Calculated properties

formula, symmetry, measured, theory, remark, result
AlAs2MnNa, #115, -, r²SCAN, -, site magnetic moment (max.) 3.95 Bohr magnetons; saturation magnetisation μ_0M_s 0.00 T; energy advantage of parallel spin alignment over the best alternative arrangement -226 meV per magnetic atom
rhombohedral LaOF, R-3m, -, HSE06, -, theoretical energy gap 5.87 eV
F6Li2MoNa, #146, -, r2SCAN+U, the magnetic order is undecided, site magnetic moment (max.) 1.74 Bohr magnetons; saturation magnetisation μ_0M_s 0.30 T; energy advantage of parallel spin alignment over the best alternative arrangement 0.0 meV per magnetic atom
InMn2Ni4Sn, #166, -, r²SCAN, -, net spin moment 1.15 μ_B/atom
Cl12Ga2Mn5, #6, -, r2SCAN+U+rVV10, -, volume 24.8 A^3/atom
Cl6Cs2MnPb, #225, -, r2SCAN+U, -, net spin moment 0.00 μ_B/atom
K3TlO3, C2/m, -, r²SCAN, -, volume 20.3 A^3/atom
AsNpTe, #11, -, r²SCAN, -, crystallographic density Dx 9.11 g/cm^3; ΔE vs. competing phases -38 meV/atom; cohesive energy Ec 4.34 eV per atom; electronic DOS g(EF) 0.23 per eV per atom
MnO, #2, "MnO (Fm-3m): density 5.4 g/cm³ (given as specific gravity), cohesive energy 915.1 kJ/mol (298 K)", r²SCAN, -, crystallographic density Dx 3.62 g/cm^3; cohesive energy Ec 4.78 eV per atom
RaSc2Se4, #62, -, HSE06, -, theoretical energy gap 1.83 eV
Au3RbS2, #194, -, r2SCAN+rVV10, -, net spin moment 0.00 μ_B/atom
AlBO8Rb2Ti2, #143, -, r²SCAN, -, ΔEf -2.92 eV per atom
Fe7Be2, R-3, -, r²SCAN, -, crystallographic density Dx 6.98 g/cm^3; ΔE vs. competing phases 83 meV/atom; cohesive energy Ec 4.47 eV per atom; electronic DOS g(EF) 0.54 per eV per atom
C4CuNa3, #160, -, r²SCAN, -, crystallographic density Dx 1.89 g/cm^3; ΔE vs. competing phases 266 meV/atom; cohesive energy Ec 4.43 eV per atom
CsLiMg2Bi2, C2/m, -, HSEsol, -, ΔEf -0.53 eV per atom
F6FeMn, #15, -, r²SCAN, -, site magnetic moment (max.) 3.94 Bohr magnetons; saturation magnetisation μ_0M_s 0.00 T; energy advantage of parallel spin alignment over the best alternative arrangement -68 meV per magnetic atom
Cs2NaFe3As4, Ibam, -, r²SCAN, -, ΔEf -0.42 eV per atom
AgF4Li, #12, -, "a learned potential, on a structure that the potential relaxed and DFT didn't", -, "volume after relaxation with a machine-learning interatomic potential instead of DFT 11.98 A^3/atom; MLFF formation energy E_form of the MLFF-optimised structure without DFT re-optimisation -1.724 eV per atom; energy relative to competing phases from a machine-learning potential, on a geometry optimized with the potential but not with DFT 9 meV/atom"
AsOsTi6, #200, -, PBE, -, crystallographic density Dx 7.21 g/cm^3; ΔE vs. competing phases 95 meV/atom; cohesive energy Ec 5.80 eV per atom; electronic DOS g(EF) 1.42 per eV per atom
SiF4, I-43m, -, diffusion Monte Carlo on cohesion (with LDA's fixed nodes), -, E_coh (DMC) 5.13 eV per atom
ZrS2, P42/nmc, -, HSE06, -, theoretical Eg^dir 3.21 eV
Na2LiPb, P4/nmm, -, r²SCAN, -, volume 25.0 A^3/atom
CaNi2Ge, R-3m, -, r²SCAN, -, crystallographic density Dx 6.22 g/cm^3; ΔE vs. competing phases 32 meV/atom; cohesive energy Ec 4.23 eV per atom; electronic DOS g(EF) 0.28 per eV per atom
As2Ba, #7, volume 28.99 Å³/atom (diffraction), PBE, -, volume 30.3 A^3/atom